HSE03 gives a neutral Se antisite on the Te site in ordered WSe1.5Te0.5 (space group P3m1, #156) (24-site supercell) a calculated maximum gap around the Fermi energy of 1.213 eV and a calculated gap between the highest occupied and lowest unoccupied levels of 1.213 eV.
r²SCAN predicts that the NaLiSiH6(110) surface (space group F-43m, #216) (d_slab = 7.5 Å) has a CBM depth below vacuum of 2.56 eV.
PBEsol gives the C11b FeAl2(110) surface (d_slab = 4.2 Å) (remark: doubtful) a surface energy σ of 2.15 J/m2.
r²SCAN predicts that the neutral Rb vacancy in RbMgBO3 (space group P6_3/mmc, #194) (36-atom supercell, elemental reference states) has a formation energy of 3.45 eV.
PBE gives ZrAl2Ru3 (space group P-3m1, #164) a density of states N(E) averaged over approximately EF ± 0.4 eV of 0.627 states/eV per atom and an energy of mixing ΔE_mix (reference states: ZrRu and AlRu, both in space group Pm-3m) of -21.93 meV atom⁻¹.
r²SCAN gives the neutral Nb vacancy in ordered Ta0.5Nb0.5W (space group P2/m, #10) (32-atom supercell, elemental reference states) a formation energy of 3.79 eV.
PBE gives the neutral Sb vacancy (next to 3 Ga and 1 In) in In2GaSbAs2 (space group P3m1, #156) (36-site supercell) (remark: doubtful) a net μ_spin per cell of 1 μB.
vdW-DF-cx gives Hf2Sn2Se7S (space group Cm, #8) (remark: doubtful) a CBM effective mass of 0.47 mₑ.
LDA predicts that Co3NiSi2 (space group P2_1/m, #11) has an a-axis lattice constant of 4.799 angstrom, a cell parameter along the b axis of 3.658 angstrom, a unit-cell edge length c of 6.914 angstrom, a ρ_calc of 7.982 g/cm^3, an avg. NN distance rNN of 2.269 angstrom and an interaxial angle β in the conventional cell of 91.10 deg.
PBE gives hexagonal MnSb an a-axis lattice constant of 4.096 angstrom, a unit-cell edge length c of 5.594 angstrom, a ρ_calc of 7.221 g/cm^3, an avg. NN distance rNN of 2.747 angstrom and an average bond length from Sb to its 6 closest atoms of 2.747 angstrom. Measurements on it find a = 4.12, c = 5.78 Å (NiAs type, composition may deviate from nominal) and a density of 6.9 g/cm³.
rSCAN gives ordered Hf0.5Ti0.5S2 (space group Cmmm, #65) a calculated E_gap of 0.15 eV.
MACE-MPA-0 (machine-learned potential) gives Na2TeO3 (space group P-3, #147) a volume of 15.7 Å³/atom. Experiment gives Na2TeO3 (P21/c) a volume of 14.67 Å³/atom (diffraction).